Computed values

orthorhombic NbRu₆Al₅ (space group Immm, no. 71) by DFT-PBEsol → Debye temperature derived from elastic moduli 507.7 K
TiSi2 (space group P21/m) by DFT-HSE06 → Debye temperature derived from elastic moduli 729.2 K; vs experimental value: TiSi2 (Fddd): Debye temperature = 662 K (single crystal, calorimetric, T^3 term of the specific heat)
ZrPd2Si2 (space group Cmc21) by DFT-PBEsol → Debye temperature derived from elastic moduli 402.3 K
orthorhombic CaPtAl₃ (space group Fmm2, no. 42) by DFT-r2SCAN → Debye temperature derived from elastic moduli 319.7 K
Zr6GaBi2 (space group P-62m) by DFT-PBEsol → Debye temperature derived from elastic moduli 298.3 K
orthorhombic In₂PSb (space group Ima2, no. 46) by DFT-PBEsol → Debye temperature derived from elastic moduli 227.3 K
orthorhombic Ga₂Al₂P₃As (space group Cmm2, no. 35) by DFT-PBEsol → Debye temperature derived from elastic moduli 435.1 K
orthorhombic Sr₂BeP₂ (space group Cmc2₁, no. 36) by DFT-PBEsol → Debye temperature derived from elastic moduli 338.5 K
CdCa4O5 (space group C2/m) by SevenNet-l3i5 (machine-learned potential) → Debye temperature derived from elastic moduli 522.9 K
BaHfP2 (space group C2/m) by DFT-PBEsol → Debye temperature derived from elastic moduli 302.2 K
tetragonal AcZn₂VN₄ (space group I4̄2m, no. 121) by DFT-PBEsol → Debye temperature derived from elastic moduli 374.5 K
monoclinic LuHOSe (space group P2₁/m, no. 11) by DFT-PBEsol → Debye temperature derived from elastic moduli 266.7 K
monoclinic Zn₄SeTe₃ (space group Cm, no. 8) by DFT-PBEsol → Debye temperature derived from elastic moduli 231.0 K
orthorhombic RbKC₂O₂ (space group Cmcm, no. 63) by SevenNet-0 (machine-learned potential) → Debye temperature derived from elastic moduli 252.5 K
monoclinic BaGaF₅ (space group C2/c, no. 15) by SevenNet-l3i5 (machine-learned potential) → Debye temperature derived from elastic moduli 259.0 K
monoclinic GaAl₂P₃ (space group Cc, no. 9) by PET-OMAD-S (machine-learned potential) → Debye temperature derived from elastic moduli 465.2 K
Au4Ag3In2 (space group C2/m) by DFT-r2SCAN → Debye temperature derived from elastic moduli 132.6 K
orthorhombic Sr₃Pd₂As₃ (space group Cmcm, no. 63) by DFT-PBEsol → Debye temperature derived from elastic moduli 264.5 K
monoclinic Al₂YBiO₆ (space group Cm, no. 8) by SevenNet-0 (machine-learned potential) → Debye temperature derived from elastic moduli 368.9 K
monoclinic Ti₄W (space group P2₁/m, no. 11) by DFT-PBEsol → Debye temperature derived from elastic moduli 266.5 K
monoclinic Ca₂Pd₃Sb₂ (space group C2/m, no. 12) by DFT-PBEsol → Debye temperature derived from elastic moduli 231.3 K
cubic TiVRuSn (space group F4̄3m, no. 216) by DFT-PBEsol → Debye temperature derived from elastic moduli 422.2 K
monoclinic ZnInGeAs₃ (space group Cm, no. 8) by DFT-PBEsol → Debye temperature derived from elastic moduli 282.3 K
In5GeSe3S (space group Cm) by PET-OMat-S (machine-learned potential) → Debye temperature derived from elastic moduli 207.0 K
monoclinic Al₂TaNbO₈ (space group P2, no. 3) by MACE-MPA-0+D3(BJ) (machine-learned potential) → Debye temperature derived from elastic moduli 582.0 K
orthorhombic MoNi₂ (space group Cmcm, no. 63) by DFT-PBEsol → Debye temperature derived from elastic moduli 454.9 K
monoclinic Y₅TeSe₅ (space group C2/m, no. 12) by DFT-PBEsol → Debye temperature derived from elastic moduli 286.8 K
monoclinic LaBiO₂Se (space group P2₁/m, no. 11) by DFT-PBEsol → Debye temperature derived from elastic moduli 200.6 K
orthorhombic IrPdGe₂ (space group Pmn2₁, no. 31) by DFT-r2SCAN → Debye temperature derived from elastic moduli 348.3 K
rhombohedral BaLa₃ (space group R3̄m, no. 166) by DFT-PBEsol → Debye temperature derived from elastic moduli 148.1 K
tetragonal In₅P₄Sb (space group I4̄, no. 82) by MACE-MPA-0 (machine-learned potential) → Debye temperature derived from elastic moduli 250.8 K
tetragonal SrCaCuSb (space group I4̄m2, no. 119) by SevenNet-l3i5+D3(BJ) (machine-learned potential) → Debye temperature derived from elastic moduli 177.2 K